Computed values

With HSE12s, we obtain for SnHfSSe3 [Pm, monoclinic] a calculated direct band gap of 1.341 eV.
Calculations on HgCdSeTe [R3m, rhombohedral] (with the lattice vectors of HgZnSeTe) with HSEsol yield a calculated direct band gap of 0.170 eV.
Calculations on InBiO4 [Cmcm, orthorhombic] (with the lattice vectors of InVO4) with r2SCAN+rVV10 yield a calculated direct band gap of 0.513 eV.
With GW (G₀W₀@PBE), we obtain for C8H26Al2N4 [P-1, triclinic] a calculated direct band gap of 6.141 eV.
Calculations on CdSiP2 chalcopyrite (uniaxial strain ε = -0.8% along [110]) with mTASK yield a calculated direct band gap of 2.381 eV. Experimentally, unstrained CdSiP2 (I-42d) has a smallest direct gap of 2.65 eV (298 K).
With GW (G₀W₀@r2SCAN), we obtain for TlCu2InCl6 [R-3, rhombohedral] (uniaxial strain ε = -2.25% along [11-20]) a calculated direct band gap of 2.744 eV.
Calculations on Zn2BiSbO6 [R-3, rhombohedral] with DFT (r2SCAN) yield a calculated direct band gap of 2.901 eV.
Calculations on NbSBr2 [C2, monoclinic] with PBE0 yield a calculated direct band gap of 2.507 eV.
Calculations on GeSi5 [P-3m1] (-1% uniaxial strain along [0001]) with DFT (r2SCAN) yield a calculated direct band gap of 1.343 eV.
Calculations on BaLaO6I [P312] with hybrid DFT (HSE06) yield a calculated direct band gap of 3.783 eV.
With mTASK, we obtain for CsAgCdSe2 [I-4m2] (on the lattice of CsAgCdTe2) a calculated direct band gap of 2.182 eV.
Calculations on SiI3 [R-3, rhombohedral] with DD-r2SCANH yield a calculated direct band gap of 5.031 eV.
Calculations on La2BiAlO6 [I4/m, tetragonal] with hybrid DFT (HSE06) yield a calculated direct band gap of 3.792 eV and an optical transition energy (median) of 8.802 eV.
With DFT (r2SCAN), we obtain for AgCuInGaSe4 [I-4, tetragonal] (+3% (100) biaxial strain, out-of-plane dimension fixed) a calculated direct band gap of 0.164 eV.
With hybrid DFT (HSE06), we obtain for Rb5AuO2Se [P4/mmm, tetragonal] a calculated direct band gap of 2.537 eV.
Calculations on Ti2RuNiP2 [I-42d, tetragonal] with vdW-DF3-opt1 yield a calculated direct band gap of 0.724 eV.
With hybrid DFT (HSE06), we obtain for ZnSnAsP [I212121, orthorhombic] (uniaxial strain ε = +2.4% along [100]) a calculated direct band gap of 1.079 eV, a m_h* (harmonic average over directions) of 0.163 m₀, a total energy per atom referenced to zero strain of 2.906 meV per atom and a uniaxial tensile stress (negative in compression) of 1.728 GPa.
With hybrid DFT (HSE06), we obtain for tetragonal AgInSe2 a calculated direct band gap of 0.982 eV. As measured, it has a band gap of 1.24 eV (single crystal, 80 K, optical absorption edge).
With SCAN+rVV10, we obtain for ScSbSeTe2 [R3m, rhombohedral] a calculated direct band gap of 0.662 eV.
Calculations on N-Nb2O5 (under biaxial strain of -2% in the (001) plane) with HISS yield a calculated direct band gap of 4.492 eV, a total energy per atom referenced to zero strain of 16.04 meV per atom and a mean biaxial stress (tension positive) of -9.339 GPa. In the lab, unstrained Nb2O5 (orthorhombic, Pbam) shows a band gap of 3.5 eV.
Calculations on Ga2YB2N5 [R3m, rhombohedral] with hybrid DFT (HSE06) yield a calculated direct band gap of 2.550 eV and an optical transition energy (median) of 8.451 eV.
With hybrid DFT (HSE06), we obtain for AgCNS [C2/c, monoclinic] (-1.5% (100) biaxial strain, out-of-plane dimension fixed) a calculated direct band gap of 3.752 eV.
Calculations on Nb2Ru3Sn2 [R3m] (+0.75% shear strain between [1-100] and [11-20]) with hybrid DFT (HSE06) yield a calculated direct band gap of 1.432 eV, a total energy per atom referenced to zero strain of -0.619 meV per atom and a shear stress component of 0.810 GPa.
With TASK, we obtain for BeCuGaSe3 [Cc, monoclinic] (under biaxial strain of +1% in the (001) plane) a calculated direct band gap of 1.724 eV.
With DFT (r2SCAN), we obtain for Cs2NaLi2Br5 [P1] a calculated direct band gap of 4.944 eV.
With hybrid DFT (HSE06), we obtain for MgCdZn2Se4 [I-42m, tetragonal] a calculated direct band gap of 2.368 eV and a m_h* (harmonic average over directions) of 0.351 m₀.
With r2SCANh, we obtain for H3PSe4 [Cm, monoclinic] a calculated direct band gap of 2.911 eV.
With hybrid DFT (HSE06), we obtain for InAl4AsPSb3 [Cm, monoclinic] a calculated direct band gap of 1.492 eV.
Calculations on Rb2SnClBr5 [I4mm] with DD-RSH-CAM yield a calculated direct band gap of 4.161 eV.
With evGW0@r2SCAN, we obtain for SO2 [Aea2] (+2% uniaxial strain along [010]) a calculated direct band gap of 8.206 eV.
With HSE06+D3(BJ), we obtain for TiSe3 [Cmcm, orthorhombic] (under biaxial strain of +2.4% in the (010) plane) a calculated direct band gap of 0.720 eV.
With GW (G₀W₀@HSE06), we obtain for Pb2HfTiO6 [P4/mmm, tetragonal] a calculated direct band gap of 3.473 eV and an optical transition energy (median) of 7.908 eV.